Simulation summary

## Hg<sub>4</sub>STe<sub>3</sub> in #115
PET-MAD-S 1.6 (machine-learned potential) results
remark: without LO-TO splitting
highest-frequency Γ mode without LO–TO splitting: 203 1/cm

## NbRuCoNi in #47
PBE results
E<sub>f</sub>: -0.22 eV atom⁻¹

## Nb6As5P in C2, +3% biaxial strain in the (001) plane, other dimensions held
PBE results
E<sub>strained</sub> − E<sub>unstrained</sub>: 36.21 meV/atom
average in-plane normal stress (+ tensile, − compressive): 10.47 GPa

## FeSbAs in #31, ε<sub>biax</sub> = +0.5% in the (001) plane
PBE results
atomic volume: 17.8 A^3/atom

## Eu<sub>2</sub>STe in #123, +1% [001] uniaxial strain
PBEsol results
remark: doubtful
average DOS within approximately ±0.2 eV of the Fermi level: 0.059 states/eV per atom
spin polarization near the Fermi level: 98.45 %

## chalcopyrite ZnGeAs<sub>2</sub> in #122, +1.5% [001] uniaxial strain
PBE results
atomic volume: 23.7 A^3/atom
measured: unstrained ZnGeAs2 (I-42d): volume = 22.40 Å³/atom (diffraction)

## Zn<sub>6</sub>SnPbO<sub>2</sub> in #225
r²SCAN results
average DOS within approximately ±0.2 eV of the Fermi level: 0.290 states/eV per atom

## Mn6Rh7Ga16 in Fm-3m
PBE results
net magnetic moment μ: 0.67 Bohr magnetons per atom

## InGa<sub>2</sub>P<sub>3</sub> in #119, -3.6% [100] uniaxial strain
r²SCAN results
hole conductivity effective mass (directional harmonic mean): 0.227 m0
E<sub>strained</sub> − E<sub>unstrained</sub>: 11.92 meV/atom
σ (uniaxial, tension positive): -4.905 GPa

## Ni<sub>2</sub>Ge in #194, keeping the Pd<sub>2</sub>Ge lattice
PBEsol results
average DOS within approximately ±0.2 eV of the Fermi level: 0.850 states/eV per atom
largest single-site spin moment (m<sub>max</sub>): 0.000 Bohr magnetons

## La<sub>2</sub>CoVO<sub>6</sub> in #123
PBEsol results
average DOS within approximately ±0.2 eV of the Fermi level: 0.374 states/eV per atom
spin polarization near the Fermi level: 59.89 %
largest single-site spin moment (m<sub>max</sub>): 0.866 Bohr magnetons

## PdIn<sub>2</sub> in #71
PET-OMat-S (machine-learned potential) results
atomic volume: 20.4 A^3/atom